Computed values

Crystal	Symmetry	System	Functional	Result	experiment
Na3RhH4	I4/mmm	start: r²SCAN	GW (G₀W₀@r²SCAN)	theoretical band gap 1.87 eV	-
Al₂O₁₁Si₄	C2/m	-	PBE	net magnetic moment 0.00 μB per atom	-
BrCl	Cmcm	-	HSE06	theoretical least direct gap 2.98 eV	-
ZrTiGa	P4/nmm	-	r2SCAN	density 6.18 g/cm³; energy above competing phases -10 meV/atom; cohesive energy 4.94 eV/atom; states at Fermi level 0.66 per eV per atom	-
Ni₂SnY₆	Immm	-	r2SCAN	volume 25.8 Å³ per atom	-
Al3O3(BO3)	P63/m	-	HSE06	theoretical band gap 6.27 eV	-
fluorite-type CuAl2	Fm-3m	-	r2SCAN	shear modulus 62 GPa; Young's modulus 156 GPa	CuAl2 (I4/mcm): shear modulus = 41.4 GPa (4.2 K, ultrasonic pulse-echo); CuAl2 (body-centred tetragonal, I4/mcm): Young's modulus = 105 GPa
Mn₄N₃	Pm3̄m	-	r2SCAN	volume 10.1 Å³ per atom	-
MnFeO3	C2	-	r²SCAN+U	lead of parallel spins over the best other order -135 meV per magnetic atom	-
CuRh₂Sc	Fm3̄m	-	r2SCAN	formation energy -0.51 eV per atom	-
MgO₃Te	P6₃mc	-	HSE06	theoretical least direct gap 5.74 eV	-
GaO₄Ta	I4₁/a	-	r2SCAN	net magnetic moment 0.00 μB per atom	-